Calculated properties

With vdW-DF2, we obtain for HfS2 in R-3m (P = 1 GPa) a mean atomic volume of 24 A^3/atom.
With DFT-PBEsol, we obtain for V4Ni in C2/m (remark: without LO-TO splitting) a highest-frequency Γ mode without LO–TO splitting of 298 cm-1.
Calculations on InAu2Ag2La in Imm2 with DFT (LDA) (remark: doubtful: it includes the strain energy of another functional's geometry) yield a heat of formation of -0.4 eV atom⁻¹.
With DFT-r2SCAN, we obtain for NiYB2 in Amm2 an average DOS within approximately ±0.2 eV of the Fermi level of 0.568 states/eV per atom and a mean Fermi velocity ⟨v_F⟩ of 2.843 10⁵ m/s.
Calculations on HgCd3SSeTe2 in Amm2 with DFT-HSE06 yield a calculated VBM–CBM gap of 0.8 eV.
With r²SCAN+rVV10, we obtain for Hf4NiAl in I422 a heat of formation of -0.3 eV atom⁻¹.
With DFT-HSE06, we obtain for TeO2 in Fdd2 (+1% [010] uniaxial strain) a calculated minimum direct band gap of 5.213 eV, a strain energy of 0.544 meV per atom and an axial stress under uniaxial loading (tensile positive) of 1.162 GPa. Experimentally, unstrained TeO2 (alpha-TeO2 (paratellurite), P41212) has a smallest direct gap of 3.79 eV (powder, diffuse reflectance spectroscopy).
With r²SCAN+SOC, we obtain for ordered Ta0.5Nb1.5Ni in Amm2 (biaxially strained by -1.6% in the (100) plane) a mean atomic volume of 15 A^3/atom.
Calculations on NiEuGe3 in I4mm with SevenNet-l3i5 (machine-learned potential) yield a mean atomic volume of 19 A^3/atom.
With DFT-r2SCAN, we obtain for Y2VAsO8 in I-4m2 an a of 7.098 Å, a unit-cell edge length c of 6.292 Å, a density of 4.522 g cm⁻³ and a mean nearest-neighbour (NN) spacing of 1.798 Å.
With DFT (LDA), we obtain for PbGaIO6 in P312 a calculated VBM–CBM gap of 1.7 eV.
With DFT-PBEsol, we obtain for Zn2ZrSc in Amm2 (remark: without LO-TO splitting) a highest-frequency Γ mode without LO–TO splitting of 237 cm-1.
Calculations on SrCs2H4 in I4/mmm with PET-MAD-S 1.6+D3(BJ) (machine-learned potential) (remark: without LO-TO splitting) yield a highest-frequency Γ mode without LO–TO splitting of 1110 cm-1.
With HSEsol, we obtain for CdPbBaO2Br2 in Cm a calculated minimum direct band gap of 3.703 eV.
Calculations on Sn5MgTe6 in C2/m with M06-SX yield a calculated minimum direct band gap of 0.626 eV.
With DFT-PBEsol, we obtain for Sn2AgPd2 in P3m1 a bulk modulus B of 118 GPa.